DFT results

When unstrained FeNi3 (Cu3Au type, Pm-3m) is measured, the saturation moment per atom is 1.2 μB (0 K, ordered state). We ran DFT-r2SCAN on L12 FeNi3 in Pm-3m (+1.5% uniaxial strain along [111]) and found that its magnetic moment per atom is 1.30 Bohr magnetons per atom.
When InN (P63mc) is measured, the band gap is 0.7 eV (300 K, direct). When indium(III) nitride in P6₃/mmc is calculated with PBE0, the computed energy gap is 1.10 eV.
When SnCs₂SiO₄ in P3̄m1 is calculated with PW91, the DOS within ~0.2 eV of EF is 0.391 states/eV per atom.
We ran DFT-PBE on Co₁₁NdTm₂C₄ in P6/mmm and found that its E_form is -0.15 eV atom⁻¹.
We ran DFT-PBE on omega-tantalum metal and found that its DOS within ~0.2 eV of EF is 1.044 states/eV per atom and its average Fermi velocity is 4.551 10⁵ m/s.
When IGZO in R3m (-1.5% isotropic strain within the (0001) plane) is calculated with DFT-PBE (remark: doubtful), the orientationally averaged effective hole mass (harmonic average) is 1.019 m0.
We ran DFT-PBEsol on AgNi₂Rh in P3m1 and found that its volume is 13.0 A^3/atom.
When Ni₃CoGeSi₃ in Pm (+1.2% isotropic strain within the (001) plane) is calculated with DFT (LDA), the DOS within ~0.2 eV of EF is 0.270 states/eV per atom, the energy difference ΔE with respect to the unstrained lattice is 3.259 meV atom⁻¹ and the mean biaxial stress (tension positive) is 3.663 GPa.
We ran MACE-MPA-0+D3(BJ) (machine-learned potential) on PbSrTi2O6 in Fm-3m and found that its Voigt–Reuss–Hill shear modulus is 102.7 GPa, its Young's modulus (Voigt–Reuss–Hill average) is 259.4 GPa, its elastic stiffness c11 is 314.0 GPa, its elastic stiffness c12 is 116.1 GPa, its elastic stiffness c44 is 105.3 GPa and its Poisson's ratio (Hill) is 0.263.
We ran PW91 on anti-CdI2-type tantalum hemicarbide (+2% biaxial strain in (0001), no Poisson relaxation) and found that its DOS within ~0.2 eV of EF is 0.257 states/eV per atom, its average Fermi velocity is 3.952 10⁵ m/s, its energy difference ΔE with respect to the unstrained lattice is 20.81 meV atom⁻¹ and its mean biaxial stress (tension positive) is 11.31 GPa.
We ran DFT-PBEsol on Sn₂Cu₅Pd in Pm (+1% strain applied along the [100] axis) and found that its volume is 14.2 A^3/atom.
We ran GW (G0W0 from PBE) on AlBNP in P3m1 (-1% biaxial strain in the (0001) plane) (remark: doubtful: the step to a band edge, which was taken from another method's bands, may not hold here) and found that its computed energy gap is 2.05 eV.
Experiment gives BaS (Fm-3m) a volume of 32.58 Å³/atom (diffraction). When barium sulphide in Pm3̄m is calculated with vdW-DF-cx, the volume is 27.6 A^3/atom.
When a sheet of MoSSe (+1.5% biaxial strain in its plane) is calculated with GFN1-xTB (tight binding), the computed energy gap is 1.04 eV.
When NiPtSi₂ in Pmn2₁ is calculated with TPSS, the DOS within ~0.2 eV of EF is 0.270 states/eV per atom.
When SnSi₃CGe₃ in Cm is calculated with GFN1-xTB (tight binding), the lowest zone-center optical phonon frequency (negative if imaginary) is 60.70 cm^-1.